{"formula": "In1 Pd4", "sg": "No. 74", "xc": "DFT-PBEsol", "calculated band gap Eg [eV]": 0.00}
{"formula": "Al4 Ca1 Cd4 N8 Sr1", "sg": "No. 1", "xc": "hybrid DFT (HSE06)", "calculated smallest direct gap [eV]": 1.764}
{"formula": "Cs3 K1 O6 Rb2", "sg": "No. 44", "case": "(001) biaxial strain, ε = +2.4%", "xc": "hybrid DFT (HSE06)", "longest center-to-vertex distance in the Rb coordination polyhedron [Å]": 3.171, "strain perpendicular to the (001) plane [%]": -1.203}
{"formula": "Br1 Cl4 Cs2 I1 Mo1", "sg": "No. 107", "xc": "DFT (r2SCAN)", "heat of formation [eV per atom]": -1.59}
{"formula": "Sn5Si3", "sg": "P-4m2", "xc": "WC", "volume [A^3/atom]": 29.1}
{"formula": "Cu1 K2", "sg": "No. 191", "xc": "DFT (r2SCAN)", "crystal density [g/cm^3]": 2.184, "nearest-neighbor distance averaged over all atoms [Å]": 3.468, "cell parameter a [Å]": 5.747, "cell parameter along the c axis [Å]": 3.767, "mean Cu-site bond distance (CN = 14) [Å]": 3.809}
{"formula": "Be1 Cd1 O2", "sg": "No. 122", "xc": "PET-OMat-S (machine-learned potential)", "bulk modulus K [GPa]": 137}
{"formula": "HfSnS2Te2", "sg": "P-3m1", "case": "+1% biaxial strain in the (0001) plane", "xc": "r2SCAN+D3(BJ)", "strain perpendicular to the (0001) plane [%]": -0.718}
{"formula": "F6 Ge1 K1 Rb1", "sg": "No. 149", "xc": "DFT (r2SCAN)", "electron effective mass [m₀]": 0.63}
{"formula": "CoCu4Al5", "sg": "C2/m", "xc": "DFT (LDA)", "remark": "doubtful: it includes the strain energy of another functional's geometry", "heat of formation [eV per atom]": -0.30}
{"formula": "Al2 Cu2 Ir1 Pt1", "sg": "No. 42", "xc": "r2SCAN+SOC", "N(E) within ~0.2 eV of EF [states/eV per atom]": 0.468}
{"formula": "BaCrS2", "sg": "P4/nmm", "case": "spins parallel", "xc": "WC", "volume [A^3/atom]": 23.3}
{"formula": "Ge3 Si1 V4 Zr4", "sg": "No. 6", "xc": "PET-OMAD-S (machine-learned potential)", "remark": "without LO-TO splitting", "highest Γ-point phonon frequency [1/cm]": 383}
{"formula": "Te4 V5", "sg": "No. 87", "xc": "DFT-PBEsol", "net magnetization [μB/atom]": 0.05}
{"formula": "Ru1 Y1 Zn4", "sg": "No. 216", "xc": "PBEsol+DMFT", "largest lasting magnetic moment of any d shell in the paramagnetic regime [Bohr magnetons]": 0.193, "maximum short-time (τ = 0) d-shell moment [Bohr magnetons]": 1.450, "ratio of the quasiparticle effective mass to the band mass": 1.151}
{"formula": "Bi1 Li3 O4", "sg": "No. 13", "xc": "hybrid DFT (HSE06)", "calculated band gap Eg [eV]": 3.21}
{"formula": "Lu1 Ni2 Si3", "sg": "No. 139", "xc": "DFT (r2SCAN)", "crystal density [g/cm^3]": 7.162, "nearest-neighbor distance averaged over all atoms [Å]": 2.373, "cell parameter a [Å]": 3.848, "cell parameter along the c axis [Å]": 23.59, "mean Lu-site bond distance (CN = 16) [Å]": 2.998}
{"formula": "RbAuF6", "sg": "R-3", "case": "-0.5% biaxial strain in the (0001) plane", "xc": "hybrid DFT (HSE06)", "calculated band gap Eg [eV]": 4.56}
{"formula": "La1 Ni7 O12", "sg": "No. 204", "case": "under 3 GPa", "xc": "DFT-PBEsol", "net magnetization [μB/atom]": 0.19}
{"formula": "Co1 Cu3", "sg": "No. 65", "xc": "DFT (r2SCAN)", "lowest zone-centre optic mode frequency (negative when imaginary) [1/cm]": 115.0}
{"formula": "O3 V1 Zn1", "sg": "No. 15", "case": "ferromagnetic order", "xc": "DFT (r2SCAN)", "volume [A^3/atom]": 10.7}
{"formula": "CsCaI3", "sg": "Cmcm", "xc": "DFT (r2SCAN)", "directional harmonic mean hole mass ⟨1/mh*⟩⁻¹ [m₀]": 1.026}
{"formula": "C18H10Cl2O2S2", "sg": "No. 2", "case": "under 4.5 GPa", "xc": "HSE06+D3(BJ)", "calculated band gap Eg [eV]": 1.79, "experimental value": "C18H10Cl2O2S2 (P-1) at ambient pressure: optical gap = 2.08 eV (295 K, optical spectroscopy)"}
{"formula": "Co1 Ni3 Pt4 Si4", "sg": "No. 6", "case": "(001) biaxial strain, ε = +3%", "xc": "DFT-PBEsol", "N(E) within ~0.4 eV of EF [states/eV per atom]": 0.344, "energy relative to the unstrained structure [meV per atom]": 19.14, "direction-averaged in-plane stress σip (positive for tension) [GPa]": 7.899}
{"formula": "Cu1 Nb1 O3", "sg": "No. 12", "xc": "DD-r2SCANH", "calculated band gap Eg [eV]": 2.55, "experimental value": "band gap = 2.0 eV (monoclinic)"}
{"formula": "C4H3As3", "sg": "No. 7", "xc": "rVV10", "remark": "doubtful", "directional harmonic mean hole mass ⟨1/mh*⟩⁻¹ [m₀]": 3.074}
{"formula": "Ag1 Co3 Cu2", "sg": "No. 156", "xc": "mBEEF", "net magnetization [μB/atom]": 0.89}
{"formula": "L10 AuCu", "case": "uniaxial strain ε = +1.6% along [110]", "xc": "WC", "volume [A^3/atom]": 14.5, "experimental value": "unstrained AuCu (P4/mmm): volume = 14.39 Å³/atom (diffraction)"}
{"formula": "Ag1 Ni4 Se8", "sg": "No. 216", "case": "uniaxial strain ε = +1.6% along [111]", "xc": "PET-OMAD-S (machine-learned potential)", "volume [A^3/atom]": 19.7}
{"formula": "B1 Fe2", "sg": "No. 140", "case": "under 3 GPa", "xc": "DFT-PBEsol", "volumetric change [%]": -1.218}
{"formula": "Cu3 Ni2 Pd4 Sn3", "sg": "No. 156", "xc": "DFT-PBEsol", "heat of formation [eV per atom]": -0.26}
{"formula": "BeCuGaSe3", "sg": "Cc", "case": "+1% biaxial strain in the (001) plane, other dimensions held", "xc": "PBE0", "calculated smallest direct gap [eV]": 2.666}